Benchmark for TlCd(NO2)3 (R3)

Volume: calculated: SevenNet-l3i5 (machine-learned potential) 14.97 Å³/atom; r²SCAN+rVV10 13.51 Å³/atom; GGA-PBEsol 13.86 Å³/atom; SevenNet-0 (machine-learned potential) 15.17 Å³/atom; r²SCAN 13.92 Å³/atom; HSE 14.53 Å³/atom | measured: 14.07 Å³/atom (diffraction)
Lattice constant c: calculated: r²SCAN 9.151 Å; HSE 9.304 Å | measured: 9.23 Å (diffraction)
Lattice constant a: calculated: HSE 7.713 Å; r²SCAN 7.614 Å | measured: 7.622 Å (295 K, X-ray powder diffraction); 7.62 Å (powder X-ray diffraction)